Calculated properties

We ran DSH on PbBrI (space group P21/m, monoclinic) ((100) biaxial strain, ε∥ = +2%, ε⊥ = 0) and found that its calculated band gap is 3.9 eV. We ran HISS+SOC on barium nickel trioxide (space group P63mc, hexagonal) (+1.6% [1-100] uniaxial strain) and found that its calculated band gap is 3.7 eV. When NiSnSb (space group F-43m) is calculated with BLYP, the density of states within about 0.2 eV of the Fermi level is 0.684 states/eV per atom and the mean Fermi velocity is 6.304 10⁵ m/s. When InCuY (space group P63/mmc, hexagonal) is calculated with PBEsol, the bulk modulus is 79 GPa. When Ba2LuPO6 (space group Fm-3m) (+0.8% biaxial strain in the (001) plane) is calculated with optPBE-vdW, the energy relative to the unstrained cell is 1.297 meV/atom and the mean in-plane stress, positive in tension is 2.206 GPa. When Fe8Co2SnGe (space group I4/mmm) is calculated with HSE06, the calculated band gap is 0.0 eV. When Bi3Au4Sr4Sb (space group P-43m, cubic) is calculated with MGGAC (remark: doubtful), the density of states within about 0.4 eV of the Fermi level is 0.086 states/eV per atom. We ran HSE06 on W2Ti2N3 (space group I4/mmm, tetragonal) and found that its formation energy is -1.0 eV per atom. We ran PBEsol on AlGa2P2As (space group Cm, monoclinic) (+1.6% [100] uniaxial strain) (remark: without LO-TO splitting) and found that its highest zone-center phonon is 426 cm⁻¹. We ran PBEsol on CGe3Si (space group Imm2, orthorhombic) and found that its formation energy is 0.4 eV per atom. We ran PBEsol on AlWTi2 (space group P4/mmm, tetragonal) and found that its volume is 16 Å³ per atom. We ran PBEsol on SnIrMnTi (space group F-43m, cubic) and found that its highest zone-centre vibration of the computed cell is 272.9 cm⁻¹. When tetragonal scheelite bismuth vanadium tetraoxide (+3% equibiaxial strain in (110)) is calculated with PET-OMAD-S+D3(BJ) (machine-learned potential), the energy relative to the unstrained cell is 14.06 meV/atom and the mean in-plane stress, positive in tension is 5.909 GPa. We ran r2SCAN on LiAlSn2O6 (space group R3) and found that its lattice constant a is 5.120 Å, its lattice constant c is 13.96 Å, its density is 5.777 g/cm³ and its mean distance to the nearest neighbour is 1.940 Å. When ZnMgSSe (space group R3m, rhombohedral) (+1.5% equibiaxial strain in (10-10)) is calculated with CHGNet 0.3.0 (machine-learned potential), the volume is 24 Å³ per atom. When SnCd2Mg (space group P4/mmm, tetragonal) (lattice parameters set to MgAg2Sn values) is calculated with WC, the calculated band gap is 0.0 eV. When NbAl2KO6 (space group R3, rhombohedral) is calculated with MACE-MPA-0 (machine-learned potential), the shear modulus (Hill average) is 52.49 GPa, the Young's modulus (Hill average) is 137.2 GPa, the elastic constant C11 is 261.5 GPa, the elastic constant C12 is 120.3 GPa, the elastic constant C13 is 27.69 GPa and the elastic constant C33 is 215.4 GPa. We ran PBEsol on MgCaO2 (space group R-3m) (remark: without LO-TO splitting) and found that its highest zone-center phonon is 510 cm⁻¹. When GePb2Te3 (space group P-3m1, trigonal) is calculated with optB88-vdW, the volume is 34 Å³ per atom. We ran r2SCAN on NiAs-type MgSe (space group P63/mmc) and found that its calculated smallest direct gap is 3.255 eV. Measurements on MgSe (zinc blende, F-43m) find a band gap of 4.05 eV (300 K). When HfRuCoP2 (space group I-4m2) is calculated with PET-OMat-S (machine-learned potential), the volume is 14 Å³ per atom. When Ra4AsP3H4 (space group R3m, rhombohedral) is calculated with r2SCAN, the calculated smallest direct gap is 1.243 eV. When red copper oxide (space group Fm-3m, cubic) is calculated with HSE06, the volume is 11 Å³ per atom. As measured, Cu2O (Pn-3m) has a volume of 12.96 Å³/atom (diffraction). We ran LDA on AlKS2 (space group P-4m2, tetragonal) (remark: doubtful) and found that its hole mass (harmonic mean over directions) is 1.387 m_e.